PBEsol gives TiTaN (P4/mmm) an average volume per atom of 12.4 Å³ per atom.

HSE06 predicts that C15 NbCo2 (uniaxial strain ∥ [111]: +1%) has an average volume per atom of 12.3 Å³ per atom. In the lab, unstrained NbCo2 (Fd-3m) shows a volume of 12.95 Å³/atom (diffraction).

r²SCAN gives coloradoite (HgTe) (-4.5% (001) biaxial strain) an average volume per atom of 34.4 Å³ per atom. Measurements on unstrained HgTe (F-43m) find a volume of 33.70 Å³/atom (diffraction).

r²SCAN gives GaAl3As4 (#215) (+3% (001) biaxial strain) an average volume per atom of 23.5 Å³ per atom.

r2SCAN+SOC predicts that Hf2WAl3 (R-3m) (-1.5% uniaxial strain along [0001]) has an average volume per atom of 17.3 Å³ per atom.

mBEEF gives stishovite (SiO2) (P42/mnm) (-1% uniaxial strain along [100]) an average volume per atom of 7.7 Å³ per atom. In the lab, unstrained SiO2 (P42/mnm) shows a volume of 7.75 Å³/atom (diffraction).

PBEsol gives TiZr5 (#12) an average volume per atom of 21.1 Å³ per atom.

PET-MAD-S 1.6 (machine-learned potential) gives SrTiBr6 (#166) an average volume per atom of 39.5 Å³ per atom.